Computed values

Formula & Symmetry & System & Theory & Calculated band gap [eV] & measured \\
\hline
BaHf2O6Sr & P4/mmm, tetragonal & - & HSE06@PBE & 5.5 & - \\
F2Hg & Fm-3m, cubic & on the lattice of CdF2 & PBE+U & 0.9 & - \\
Al7NiPt2Ru4 & P4mm, tetragonal & at 8 GPa & DFT (PBEsol) & 0.0 & - \\
α-N4Si3 & - & - & r2SCAN meta-GGA & 5.3 & optical gap 5.6 eV (powder, diffuse reflectance edge) \\